Simulation summary

B2 FeRh [Pm-3m], (110) surface; r2SCAN; work function 4.8 eV
monoclinic AgBO2 [Cc]; r2SCAN; modulus of rigidity 11 GPa; modulus of elasticity 29 GPa
orthorhombic ThNi2 [Cmmm]; r2SCAN; V/N 18 Å3/atom [experiment: ThNi2 (P6/mmm): volume 17.50 Å³/atom (diffraction)]
beta-HfMo2O8; HSE06; computed smallest direct gap 4.45 eV; computed band gap in the presence of spin-orbit coupling 4.38 eV
cubic Laves phase YFe2; r2SCAN; mass density 6.68 g/cm^3; formation energy with respect to competing phases 56 meV per atom; cohesive energy 4.44 eV/atom; density of states at the Fermi energy 1.14 per eV per atom
orthorhombic NH4CaCl3 [Pmc21]; r2SCAN; mass density 1.84 g/cm^3; formation energy with respect to competing phases -8 meV per atom; cohesive energy 3.60 eV/atom
rhombohedral Ir3Te8 [R-3]; r2SCAN+rVV10; magnetization M 0.0 μ_B/atom
(113) monoclinic Fe3Ir8 surface [C2/m]; r2SCAN+rVV10; work function 5.3 eV